Na2Li2SrP2 (R-3m), (11-20) surface, 4.4 Å film / rev-vdW-DF2 / computed minimum direct band gap: 0.459 eV
LaO2 (No. 12), (010) facet, 8.2 Å film / LDA / computed minimum direct band gap: 2.585 eV
YBiO4 (No. 13) / PBEsol / computed minimum direct band gap: 0.775 eV
FrGaS2 (No. 15) / TASK / computed minimum direct band gap: 4.744 eV
In3AlSb4 (No. 156), (11-20) facet, 6.8 Å film / HSE06 / computed minimum direct band gap: 1.169 eV
In2Ga2N3As (R3m), (11-20) surface, 8.9 Å film / r2SCAN / computed minimum direct band gap: 0.263 eV
HgTeSe2 (No. 12), nanosheet, 2 layers / LDA / computed minimum direct band gap: 0.611 eV
cubic NaO3Cl / r2SCAN+D3(BJ) / computed minimum direct band gap: 6.221 eV
Li2CaBr4 (No. 12), (110) facet, 8.1 Å film / HSE06 / computed minimum direct band gap: 5.646 eV
BeZnS2, (010)-cut slab, about 7 Å thick ({110} on the underlying cubic axes) / HSEsol / computed minimum direct band gap: 4.420 eV
α-elemental tin, (311) facet, 7.9 Å film, hydrogen-capped / LDA / computed minimum direct band gap: 0.901 eV; vs expt.: bulk Sn (Fd-3m): band gap 0 eV (at an unstated temperature)
Sr2ZnGeN (No. 11), (010) facet, 3.8 Å film / HISS / computed minimum direct band gap: 1.119 eV